Q: What does r2SCAN+rVV10 with HSE06 band edges give for substitutional Ho on the Zn site (Ho(Zn)) in ZnBeTe2 in No. 31 (remark: 4f levels left out)?
A: The E(+/−) - E_VBM is 1.71 eV and the E_CBM - E(+/−) is 0.86 eV.

Q: What does r2SCAN+U give for EuZn2Sb2 in No. 164?
A: The Weiss temperature θ_W is 0.70 K.
Experimentally, it has a Curie-Weiss temperature of 8.2 K (in the basal plane, from the magnetic susceptibility, on a single crystal).

Task: estimate the r2SCAN with HSE06 band edges result for substitutional Gd on the Nd site (Gd(Nd)) in NdSF in No. 129 (optimal growth conditions for forming the defect).
Answer: formation energy at the VBM for charge state +1 -0.01 eV and formation energy at the VBM for charge state 0 0.05 eV

Task: estimate the r2SCAN result for NiPt12In3 in No. 123.
Answer: η_Q(Ni) 0.53

Task: estimate the r2SCAN result for Ti4NiAu in No. 123.
Answer: magnitude of the Au quadrupole coupling constant 230 MHz and highest zero-field quadrupole resonance frequency of the Au nuclei 115 MHz

Task: estimate the r2SCAN result for the 193Ir Mössbauer spectrum of Ti3Ni2IrAl3 in No. 189.
Answer: quadrupole splitting ΔE_Q of Ir 4.25 mm/s, V_zz at the Ir nucleus 27.5 ×10²¹ V/m² and η_Q(Ir) 0.00

Q: What does r2SCAN give for the 197Au Mössbauer spectrum of Sr2Pd4AuSb3 in P-4m2?
A: The quadrupole splitting ΔE_Q of Au is 1.39 mm/s, the V_zz at the Au nucleus is 13.1 ×10²¹ V/m² and the η_Q(Au) is 0.00.

Q: What does r2SCAN give for Ca3AuSi3 in No. 12?
A: The V_zz at the Au nucleus is 45.9 ×10²¹ V/m², the η_Q(Au) is 0.01, the magnitude of the Au quadrupole coupling constant is 608 MHz and the highest zero-field quadrupole resonance frequency of the Au nuclei is 304 MHz.

Q: What does r2SCAN give for Sr5Ca2Zn in No. 55?
A: The V_zz at the Ca nucleus is 0.66 ×10²¹ V/m², the η_Q(Ca) is 0.45, the magnitude of the Ca quadrupole coupling constant is 0.654 MHz, the highest zero-field quadrupole resonance frequency of the Ca nuclei is 0.137 MHz, the V_zz at the Zn nucleus is 0.55 ×10²¹ V/m² and the η_Q(Zn) is 0.79.

Q: What does r2SCAN+rVV10 give for TaTe5 in No. 63?
A: The C12 is -0.3 GPa.

Q: What does r2SCAN+rVV10 give for BaIrBi3 in Pmn21?
A: The V_zz at the Ir nucleus is -8.55 ×10²¹ V/m², the η_Q(Ir) is 0.83, the magnitude of the Ir quadrupole coupling constant is 169 MHz and the highest zero-field quadrupole resonance frequency of the Ir nuclei is 93.6 MHz.

Task: estimate the HSE06 result for Os on Si's site in amorphous Si3N4 (mean over sites) (remark: this method failed its lab check in oxides; a learned potential made the glass).
Answer: E(+/0) - E_VBM 1.00 eV, E_CBM - E(+/0) 3.21 eV, E(0/−) - E_VBM 2.22 eV, E_CBM - E(0/−) 1.99 eV, E(−/2−) - E_VBM 2.89 eV and E_CBM - E(−/2−) 1.32 eV